Simulation summary

crystal	symmetry	system	functional	result	experiment
Rb<sub>4</sub>SnO<sub>4</sub>	P-1	-	r²SCANh	volume 22.4 Å^3/atom	volume 22.45 Å³/atom (293 K, diffraction)
tetragonal lanthanum oxychloride	-	-	HSE06	computed E<sub>g</sub>^dir 5.71 eV	-
TaMnSi	P-62m	no spin	PBE	shear modulus 99 GPa; Young's modulus (Y) 260 GPa	-
Cu<sub>2</sub>FeS<sub>6</sub>	Pnnm	-	PBE	volume 15.8 Å^3/atom	-
KCuGaF<sub>6</sub>	P-42<sub>1</sub>m	-	r2SCAN	volume 13.6 Å^3/atom	KCuGaF6 (P21/c): volume 13.52 Å³/atom (diffraction)
ordered Mg<sub>0.5</sub>Cd<sub>0.5</sub>S	Pmc2<sub>1</sub>	-	HSEsol	computed E<sub>g</sub> 3.21 eV	-
CaMoF<sub>5</sub>	C2/c	-	PBE	computed E<sub>g</sub> 1.52 eV	-
Ti<sub>6</sub>PdAg<sub>2</sub>	I4/mmm	-	r2SCAN	formation energy -0.18 eV atom⁻¹	-
Ti<sub>5</sub>Mn<sub>3</sub>N	P4/mmm	-	r2SCAN	decomposition energy (negative if stable) 16 meV atom⁻¹; density of states at the Fermi level 0.72 per eV per atom	-
CuNiO(SO<sub>4</sub>)	C2/c	-	r2SCAN	formation energy -1.18 eV atom⁻¹	-
LiFeAlH<sub>6</sub>	F-43m	-	r2SCAN	volume 6.1 Å^3/atom	-
CoMnO<sub>4</sub>	I4<sub>1</sub>md	-	a test of r²SCAN's magnetic order (no splitting calculated)	HSE06-calculated average altermagnetic (AM) splitting of opposite-spin bands 0.000 eV	-